We ran r2SCAN on LaAu2Ga2 (space group I4/mmm) and found that its perceptual lightness L* is 80, its color coordinate a* is -5, its b* is 12 and its C* (CIELAB color) is 13.

When CH3NH3SnBr3 (space group Pm) is calculated with r²SCAN+rVV10, the mean Bader basin volume V_Bader of N is 13.2 Å³, the mean Bader basin volume V_Bader of H is 5.2 Å³, the mean Bader basin volume V_Bader of Sn is 23.2 Å³, the mean Bader basin volume V_Bader of C is 10.2 Å³ and the mean Bader basin volume V_Bader of Br is 39.8 Å³.

When Hf2Ni2Zn (space group P4/mbm) is calculated with r2SCAN, the first-neighbor distance r(Ni–Ni) is 2.48 Å, the d_NN(Hf–Ni) is 2.56 Å and the d_NN(Ni–Zn) is 2.73 Å.

When V3Mo2Ru (space group P4/mmm) is calculated with r2SCAN, the electronic DOS at the Fermi energy is 0.64 per eV per atom.

We ran r2SCAN on La3O2N (space group Fddd) and found that its formation energy is -2.61 eV/atom.

When SrPb2P2 (space group R-3m) is calculated with r²SCAN+rVV10, the mean Bader basin volume V_Bader of Sr is 19.1 Å³, the mean Bader basin volume V_Bader of Pb is 30.2 Å³ and the mean Bader basin volume V_Bader of P is 31.1 Å³.

When YSc2Cu4Si4 (space group Immm) is calculated with r2SCAN, the imaginary dielectric function ε_2 (interband only) at 3 eV is 17 and the imaginary dielectric function ε_2 (interband only) at 5 eV is 10.

We ran r2SCAN on Sr2Au5Ga3 (space group Ibam) and found that its Fermi-level DOS projected onto Sr 4d orbitals (per eV per Sr atom) is 0.40, its Fermi-level DOS projected onto Au 5d orbitals (per eV per Au atom) is 0.084, its Fermi-level DOS projected onto Ga 4s orbitals (per eV per Ga atom) is 0.067 and its Fermi-level DOS projected onto Ga 4p orbitals (per eV per Ga atom) is 0.57.

We ran r2SCAN on SrLa5F17 (space group Cm) and found that its density is 5.58 g/cm^3.

When C9H12N2O3 (space group P-1) is calculated with r²SCAN+rVV10, the calculated E_g^dir is 3.73 eV.

When Na5FeO4 (space group Pbca) is calculated with r²SCAN+U, the atomic volume is 13.7 Å^3/atom. When it is measured, the volume is 13.95 Å³/atom (diffraction).

When Rh2CuZn3 (space group P4/mmm) is calculated with r2SCAN, the plasma frequency is 5.64 eV, the v_F,rms is 7.84 ×10⁵ m/s, the interconnect figure of merit ρλ is 12.5 ×10⁻¹⁶ Ω m², the smallest intraband plasma frequency is 4.92 eV, the maximum plasma energy ħω_p is 5.96 eV and the ρλ product along the best axis is 10.8 ×10⁻¹⁶ Ω m².

When Sc3Ru3SiP2 (space group P-62m) is calculated with r2SCAN, the calculated E_gap is 0.00 eV.

When PbSnTeO6 (space group P-31c) is calculated with r2SCAN, the energy spacing of the two uppermost valence bands is 1.01 eV.

We ran r2SCAN on Na3TcF8 (space group Pm-3m) and found that its d_NN(Tc–F) is 2.01 Å and its d_NN(Na–F) is 2.35 Å.

When NiCu2Au8 (space group C2/m) is calculated with r2SCAN, the Fermi-level DOS including spin-orbit effects is 0.37 per eV per atom.